First-principles data

At the PBEsol level, wurtzite zinc sulfide (P63mc) shows a mass per unit volume of 4.221 g/cc, a mean nearest-neighbour distance of 2.317 Å, a unit-cell parameter a of 3.778 Å, a lattice parameter c of 6.202 Å and a mean distance d_avg of the 4 nearest atoms from the S site of 2.318 Å. In experiments on it, the density is 4.09 g/cm³ (wurtzite 2H, X-ray density) and a = 3.814, c = 6.258 Å (wurtzite, 298 K).

According to LDA, ordered AlSe0.5S0.5 (R3m) has a ΔHf of -0.85 eV atom⁻¹.

At the PET-MAD-S 1.6 (machine-learned potential) level, rock-salt zirconium nitride shows a volume of 12.2 Å³/atom. When it is measured, the volume is 11.99 Å³/atom (diffraction).

According to PET-OMAD-S+D3(BJ) (machine-learned potential), perovskite potassium tantalate (-1% (001) biaxial strain) has a volume of 12.3 Å³/atom. Experimentally, unstrained KTaO3 (Pm-3m) has a volume of 12.69 Å³/atom (298 K, diffraction).

According to MACE-MPA-0+D3(BJ) (machine-learned potential), indium phosphide (at 3 GPa) has a volume of 25.0 Å³/atom. Experiment gives InP (F-43m) at ambient pressure a volume of 25.41 Å³/atom (diffraction).

At the LDA level, rock-salt CaSe (Fm-3m) (+2.4% biaxial strain in the (001) plane, other dimensions held) shows a strain energy Es of 12.20 meV atom⁻¹ and an average in-plane stress (tensile positive) of 3.093 GPa.

At the LDA level, GaAlO3 (R3m) (+1% biaxial strain in the (0001) plane, other dimensions held) (remark: doubtful: it relaxed to a cell whose proportions differ from the given one's by over 8%) shows a me* of 0.30 m_e.

According to PBE, CuAl (P4/mmm) has an average DOS within approximately ±0.2 eV of the Fermi level of 0.313 states/eV per atom, a Fermi-surface average of vF of 9.536 10⁵ m/s, a ħω_p (directional average) of 8.213 eV, a basal-plane Drude plasma energy ħω_p of 7.649 eV, an intraband plasma frequency ωp (E ∥ c) of 9.237 eV and a directionally averaged resistivity–mean free path product of 8.070 10⁻¹⁶ Ω m².

At the r2SCAN+D3(BJ)-ATM level, AgAlCu2 (P-6m2) (in the AgCu2Sn lattice) (remark: doubtful) shows a Fermi-surface average of vF of 9.709 10⁵ m/s.

According to LDA, tetragonal barium peroxide (under +3% shear between [110] and [001]) has a calculated Eg^dir of 2.054 eV.

According to r2SCAN, Hf (Fm-3m) has a volume of 22.4 Å³/atom. Measurements on Hf (P63/mmc) find a volume of 22.38 Å³/atom (diffraction).

At the LDA level, FeTi (Pm-3m) (in the TiRu lattice) (remark: doubtful) shows an average DOS within approximately ±0.2 eV of the Fermi level of 0.348 states/eV per atom.

At the PET-OMAD-S (machine-learned potential) level, cadmium thiogallate (CdGa2S4) shows a VRH shear modulus G of 22.51 GPa, a VRH-averaged elastic modulus E of 56.82 GPa, an elastic constant C11 of 59.41 GPa, an elastic constant C12 of 26.12 GPa, an elastic constant C13 of 32.74 GPa and an elastic constant C33 of 56.63 GPa.

According to r2SCAN+rVV10, AlN2Sb (R-3m) has an average DOS within approximately ±0.2 eV of the Fermi level of 0.139 states/eV per atom.

According to PET-OMat-S (machine-learned potential), 6H-silicon carbide (uniaxial strain ε = +1.5% along [0001]) has a κl,avg (300 K) of 292.7 W/(m K), a basal-plane (⊥ c) lattice thermal conductivity at room temperature of 328.0 W/(m K), a κL along the c axis at room temperature of 222.0 W/(m K) and an average κL at room temperature (isotopically pure) of 327.7 W/(m K). As measured, SiC (6H, P63mc) has a thermal conductivity of 4.9 W/(cm K) (293 K, doping 1e17 cm-3). As measured, unstrained SiC (6H, P63mc) has a thermal conductivity of 4.9 W/(cm K) (in the basal plane, 298 K) and a thermal conductivity of 273 W/(m K) (single crystal, along c, 300 K, semi-insulating).

According to LDA, LaRu3B2 (P6/mmm) has an average DOS within approximately ±0.4 eV of the Fermi level of 0.731 states/eV per atom.

At the LAK level, ordered AlP0.5Sb0.5 (P-4m2) (uniaxial strain ε = -0.75% along [001]) shows a direction-averaged hole mass mh (harmonic mean) of 0.268 m_e, a strain energy Es of 0.421 meV atom⁻¹ and a uniaxial tensile stress (negative in compression) of -0.616 GPa.

According to PET-OMAD-S (machine-learned potential), Ga4N3Sb (P-43m) has a bulk modulus of 117 GPa.

According to r2SCAN, MoP (P-6m2) has a volume of 14.4 Å³/atom. In experiments on it, the volume is 14.35 Å³/atom (diffraction).

According to PBEsol, NbAl (I41/amd) has a mass per unit volume of 6.030 g/cc, a mean nearest-neighbour distance of 2.765 Å, a unit-cell parameter a of 3.910 Å, a lattice parameter c of 8.637 Å and a mean distance d_avg of the 12 nearest atoms from the Nb site of 2.864 Å.

According to PW91, CuNb2Ru (P4/mmm) has an average DOS within approximately ±0.2 eV of the Fermi level of 0.843 states/eV per atom and a Fermi-surface average of vF of 3.185 10⁵ m/s.

According to PBEsol, alpha-N2SZr2 has a lowest zone-centre optic mode frequency (negative when imaginary) of 161.6 cm^-1, a κl,avg (300 K) of 15.60 W/(m K), a basal-plane (⊥ c) lattice thermal conductivity at room temperature of 18.65 W/(m K), a κL along the c axis at room temperature of 9.495 W/(m K) and an average κL at room temperature (isotopically pure) of 16.42 W/(m K).

According to PBEsol, C2MoV (P-3m1) has a ρ(300 K) of 34.0 uOhm cm.

According to PET-OMAD-S (machine-learned potential), Mo2Nb (P-3m1) has an elastic constant C44 of 91.71 GPa, a νH of 0.349, a longitudinal wave velocity of the polycrystalline aggregate of 5.726 km s⁻¹, a speed of sound (shear waves, polycrystal) of 2.758 km s⁻¹ and an elastic Debye temperature θD of 366.6 K.